DFT-PBE gives the (010) surface of AgCuS2 in P21/c (9.3 Å film) an average DOS within approximately ±0.2 eV of the Fermi level of 0.664 states/eV per atom. PBE0@PBE predicts that a (100)-oriented surface of stishovite (SiO$_{2}$) (8.5 Å film) has a calculated minimum direct band gap of 7.265 eV. Measurements on bulk SiO2 (P42/mnm) find an optical gap of 8.75 eV (single crystal, 290 K, optical absorption threshold).